Simulation summary

Task: estimate the DFT-HSE06 result for H1 Rb1 in P6₃/mmc (same cell size and shape as CsH).
Answer: calculated bandgap energy 3.74 eV
In experiments on unstrained H1 Rb1 (Fm-3m), the band gap is 4.91 eV (powder, optical transmission).

Q: What does LAK give for Pd3 V1 in R3̄m?
A: The calculated bandgap energy is 0.00 eV.

Q: What does LMBJ give for Lu1 Rb1 Te2 in R3̄m?
A: The calculated bandgap energy is 2.16 eV.

Q: What does HISS give for Fe1 Ir6 Ru1 in Cmmm (remark: not the ground state)?
A: The calculated bandgap energy is 0.00 eV.

Q: What does DFT-HSE06 give for ordered Mg₀.₂₅Cd₀.₅Zn₀.₂₅Se in R3m?
A: The calculated bandgap energy is 1.86 eV.

Task: estimate the HISS result for ordered La₃N₂Se₀.₅S₀.₅ in C2/m.
Answer: calculated bandgap energy 0.00 eV

Task: estimate the TM result for ordered Ga₀.₃₇₅Al₀.₆₂₅ in Cmmm (remark: doubtful: the cell isn't fully relaxed).
Answer: calculated bandgap energy 0.00 eV

Q: What does r²SCAN+rVV10 give for ordered SnCl₁.₅Br₀.₅ in Cmcm?
A: The calculated bandgap energy is 3.01 eV.

Q: What does DFT (LDA) give for Fe2 Ir3 Rh1 Ta2 in Fmmm?
A: The calculated bandgap energy is 0.00 eV.

Q: What does CAM-B3LYP give for Hf1 O8 Si1 Zr2 in I4̄2m (at a pressure of 20 GPa)?
A: The calculated bandgap energy is 9.24 eV.

Task: estimate the TASK result for Bi1 In1 Se3 in R3m.
Answer: calculated bandgap energy 1.52 eV
When Bi1 In1 Se3 (alloy, R-3m) is measured, the band gap is 0.85 eV (film, optical).

Task: estimate the HSE06+D3(BJ) result for 3R-WS₂ in R3m ([11̄00], [112̄0] shear strain component = +3%).
Answer: calculated bandgap energy 1.59 eV
Experimentally, unstrained WS2 (3R, R3m) has an optical gap of 2.07 eV.

Task: estimate the GW (G0W0 from PBE) result for monoclinic Ga₂O₃.
Answer: calculated bandgap energy 4.08 eV
In experiments on Ga2O3 (C2/m), the band gap is 4.8 eV (β, 298 K).

Task: estimate the DFT-r2SCAN result for La1 O8 V2 Y1 in I4̄.
Answer: calculated bandgap energy 3.23 eV

Task: estimate the HISS result for A15 V₃Ge in Pm3̄n (uniaxial strain ∥ [110]: -1.2%).
Answer: calculated bandgap energy 0.00 eV
In experiments on unstrained V3Ge (Pm-3n), the band gap is 0 eV (a metal, no gap).

Task: estimate the DFT-r2SCAN result for P1 S1 Y2 in C2/m.
Answer: calculated bandgap energy 0.00 eV